First-principles data

When Ag4WO5 (I4/m) (-1% biaxial strain in the (001) plane) is calculated with PET-OMat-S (machine-learned potential), the cell volume per atom is 15 Å3/atom.
In the lab, C12H30I4N2 (C2/m) shows a volume of 11.72 Å³/atom (295 K, diffraction). We ran r²SCAN+D3(BJ)-ATM on C$_{12}$H$_{30}$I$_{4}$N$_{2}$ (C2/m) and found that its cell volume per atom is 11 Å3/atom.
We ran DFT-PBEsol on Ni$_{7}$CoSi$_{2}$Ge$_{2}$ (Pm) (at 5 GPa) and found that its cell volume per atom is 11 Å3/atom.
Experiment gives C16H4Cl4N4 (P-1) a volume of 12.89 Å³/atom (296 K, diffraction). We ran HSE06+D3(BJ) on C$_{16}$H$_{4}$Cl$_{4}$N$_{4}$ (P-1) and found that its cell volume per atom is 13 Å3/atom.
When Ga$_{3}$PdCa$_{3}$Ge$_{2}$ (P-62m) (+3% biaxial strain in the (0001) plane) is calculated with DFT-PBEsol, the cell volume per atom is 21 Å3/atom.
We ran MEAM (force field) on MnFeCoNi (I-4m2) and found that its cell volume per atom is 12 Å3/atom.
We ran MACE-MPA-0 (machine-learned potential) on In$_{2}$Fe (Fddd) (remark: not the ground state) and found that its cell volume per atom is 20 Å3/atom.
We ran r²SCAN+SOC on TaNb (Pmm2) and found that its cell volume per atom is 18 Å3/atom.
When MgCd4Se5 (I-4) is calculated with DFT-PBEsol, the cell volume per atom is 28 Å3/atom.
When PbNb$_{2}$C (P6$_{3}$/mmc) is calculated with revTPSS, the cell volume per atom is 16 Å3/atom.
Experimentally, Zr (P63/mmc) has a volume of 23.28 Å³/atom (diffraction). We ran DFT-PBEsol on alpha-Zr and found that its cell volume per atom is 22 Å3/atom.
When RhCo$_{4}$ (I4/m) (at 8 GPa) is calculated with DFT-PBEsol, the cell volume per atom is 11 Å3/atom.
Experiment gives Zn2GeO4 (R-3) at ambient pressure a volume of 13.41 Å³/atom (diffraction). When Zn$_{2}$GeO$_{4}$ (I-42d) (at 2.5 GPa) is calculated with SevenNet-l3i5 (machine-learned potential), the cell volume per atom is 12 Å3/atom.
When Mn$_{4}$WTa$_{5}$ (P4/mmm) (at 6 GPa) is calculated with HISS, the cell volume per atom is 14 Å3/atom.
When Na$_{2}$BaGeSSe$_{3}$ (Cm) is calculated with DFT-PBEsol, the cell volume per atom is 26 Å3/atom.
When TiZr$_{4}$ScSi$_{4}$ (P4/m) is calculated with DFT-PBEsol, the cell volume per atom is 18 Å3/atom.